silver indium ditelluride (AgInTe<sub>2</sub>) [#121], -0.5% biaxial strain in the (110) plane by evGW0@r2SCAN → calculated electronic band gap 1.92 eV; vs observed: unstrained AgInTe2 (I-42d): band gap 1.04 eV
KAg<sub>2</sub>YCl<sub>6</sub> [#148] by PBEsol → frequency of the lowest Γ-point optical mode (negative values denote imaginary frequencies) 31.17 cm-1, average ε<sub>∞</sub> 3.014, directionally averaged long-wavelength refractive index 1.736, double refraction (n<sub>e</sub> − n<sub>o</sub>) -0.212